[PBEsol] YInGaN3 [C2/m], under 6 GPa: CBM effective mass = 0.13 m₀
[r²SCAN] AlAs, in the AlP lattice: static εr = 9.5 [measured: unstrained AlAs (F-43m): static permittivity = 10.06 (300 K)]
[HSEsol] ordered RuGe0.25Si0.75 [R3], ε_biax = +1.5% in the (11-20) plane (remark: doubtful: the step to a band edge, which was taken from another method's bands, may not hold here): calculated band gap = 0.56 eV
[LAK] GaN [P63/mmc]: calculated band gap = 2.20 eV [measured: GaN (wurtzite, P63mc): band gap = 3.42 eV]
[PBE] B6N5P [Cm], ε_biax = +2.4% in the (001) plane: length of lattice vector a = 10.26 Å, cell parameter along the b axis = 2.728 Å, lattice constant c = 6.392 Å, crystallographic density Dx = 3.210 g/cm^3, mean nearest-neighbour distance = 1.615 Å, shortest P–neighbor distance in the first coordination shell = 1.811 Å
[PBEsol] RuCoNi [Cm] (remark: doubtful): magnetization M = 0.58 Bohr magnetons per atom
[r²SCAN] CsLiCoF4 [P4/mmm], at 1.5 GPa: length of lattice vector a = 4.002 Å, lattice constant c = 6.759 Å, crystallographic density Dx = 4.214 g/cm^3, mean nearest-neighbour distance = 2.142 Å, shortest Cs–neighbor distance in the first coordination shell = 3.176 Å, d_max from Cs to its first coordination shell = 3.380 Å
[PET-OMat-S (machine-learned potential)] LaBi2AlO6 [R3] (remark: without LO-TO splitting): highest optical phonon frequency at Γ = 600 cm⁻¹
[revPBE] Zn2In2O5 [P63/mmc] (remark: doubtful: it includes the strain energy of another functional's geometry): E_f = -1.35 eV atom⁻¹
[MACE-MPA-0 (machine-learned potential)] Nb2TiVSe8 [C2/m], ε_biax = -0.75% in the (001) plane: strain energy = 0.869 meV atom⁻¹, average in-plane stress (tensile positive) = -0.895 GPa
[PET-OMAD-S (machine-learned potential)] Ag2Cd [I4/mmm], ε_biax = +0.75% in the (001) plane: volume = 17.7 Å3/atom
[r²SCAN+D3(BJ)] ordered GaP0.2As0.8 [R3m]: calculated minimum direct band gap = 1.131 eV [measured: GaP0.2As0.8 (alloy, F-43m): band gap = 1.62 eV (300 K)]
[r²SCAN] ZrSi2 [Cmcm], ε_biax = -0.5% in the (001) plane: density of states N(E) averaged over approximately EF ± 0.2 eV = 0.190 states/eV per atom
[GW (G₀W₀@PBEsol)] zinc-blende AlN: calculated band gap = 4.76 eV [measured: band gap = 5.34 eV (zinc blende, indirect)]
[MACE-MPA-0 (machine-learned potential)] Li3Bi [P63/mmc]: lowest ω_opt(Γ) (< 0 if imaginary) = 40.03 cm⁻¹
[r²SCAN] ordered MgS0.75Te0.25 [P3m1]: isotropic shear modulus μ (Hill approximation) = 18.66 GPa, Young's modulus (Voigt–Reuss–Hill average) = 50.08 GPa, C11 = 80.50 GPa, C12 = 42.69 GPa, C13 = 34.75 GPa